Task: estimate the SevenNet-0+D3(BJ) (machine-learned potential) result for Be2ZnCd3S6 in P1.
Answer: average volume per atom 19.9 Å^3/atom

Task: estimate the PBE0@PBE result for MgZnTe2 in P3m1.
Answer: calculated minimum direct energy gap 2.811 eV

Q: What does BLYP give for HfZrN2 in P4/mmm (-1% uniaxial strain along [110])?
A: The density of electronic states g(E) within roughly 0.2 eV on either side of the Fermi level is 0.332 states/eV per atom, the Fermi velocity averaged over the Fermi surface is 9.557 10⁵ m/s, the elastic strain energy is 1.814 meV atom⁻¹ and the uniaxial tensile stress (negative in compression) is -4.694 GPa.

Task: estimate the DFT (PBEsol) result for RuCoNi2 in C2/m (on the lattice of FeCoNi2).
Answer: calculated energy gap 0.00 eV

Task: estimate the r2SCAN meta-GGA result for Mo2RuCuAl8 in Pmm2 (+2% biaxial strain in the (001) plane).
Answer: average volume per atom 18.3 Å^3/atom

Q: What does DFT (PBEsol) give for WTiO4 in Pmmm?
A: The enthalpy of formation is -2.50 eV per atom.

Task: estimate the DFT (PBE) result for V2Pd2Ag in Cmcm.
Answer: average volume per atom 15.2 Å^3/atom

Task: estimate the r2SCAN meta-GGA result for rutile-type NiF2.
Answer: bulk elastic modulus 130 GPa
Measurements on it find a bulk modulus of 120.7 GPa (adiabatic).

Q: What does DFT (PBEsol) give for a 2D sheet of MoTe2?
A: The electron affinity is 3.75 eV.

Task: estimate the GFN1-xTB (tight binding) result for ordered Ga0.2Al0.8As in Cm.
Answer: frequency of the lowest Γ-point optical mode (negative values denote imaginary frequencies) 55.03 cm-1

Q: What does r2SCAN meta-GGA give for Sr3TlMnO6 in C2/c?
A: The net spin moment is 0.36 Bohr magnetons per atom.

Task: estimate the PET-MAD-S 1.6 (machine-learned potential) result for willemite-II Si3N4 (at 5 GPa).
Answer: average volume per atom 9.4 Å^3/atom
Experiment gives Si3N4 (P63/m) at ambient pressure a volume of 10.39 Å³/atom (150 K, diffraction).

Q: What does DFT (PBEsol) give for PbFCl-type SrFCl (+1.2% biaxial strain in the (001) plane)?
A: The static dielectric constant κ is 9.1.
Experimentally, unstrained SrFCl (P4/nmm) has a static permittivity of 8.2 (in the basal plane).

Q: What does DFT (PBE) give for PtNiSi in P63/mmc (at 7.5 GPa)?
A: The average volume per atom is 12.5 Å^3/atom.

Task: estimate the DFT (PBE) result for Zr2NbO6 in Immm.
Answer: average volume per atom 11.0 Å^3/atom

Q: What does PET-OMAD-S (machine-learned potential) give for cubic KAlO2?
A: The average volume per atom is 16.1 Å^3/atom.
As measured, KAlO2 (Pbca) has a volume of 14.35 Å³/atom (300 K, diffraction).

Task: estimate the DFT (PBEsol) result for SrBi2TiO6 in R32.
Answer: electron effective mass m* 0.84 mₑ

Task: estimate the GFN1-xTB (tight binding) result for 4H-SiC.
Answer: total energy with respect to the P3m1 structure 2.33 meV atom⁻¹

Q: What does DFT (PBE) give for In4GaN2As3 in R3m?
A: The average volume per atom is 22.6 Å^3/atom.

Q: What does PET-OMAD-S (machine-learned potential) give for Nb2Se3 in P21/m (-1.2% uniaxial strain along [100])?
A: The elastic strain energy is 0.838 meV atom⁻¹ and the uniaxial tensile stress (negative in compression) is -1.179 GPa.

Task: estimate the PET-OMat-S (machine-learned potential) result for AlBi2FeO6 in R3.
Answer: bulk elastic modulus 116 GPa

Task: estimate the DFT (PBEsol) result for Ti2CoCu in P4/mmm.
Answer: cell length a 2.925 angstrom, c lattice constant 6.231 angstrom, ρ 6.796 g/cm3 and average nearest-neighbour interatomic distance 2.569 angstrom

Q: What does DFT-LDA give for rutile SnO2 (started as Imma)?
A: The average volume per atom is 12.2 Å^3/atom.
In experiments on it, the volume is 11.92 Å³/atom (diffraction).

Task: estimate the DFT (PBEsol) result for CeYNi6B4 in P6/mmm.
Answer: net spin moment 0.06 Bohr magnetons per atom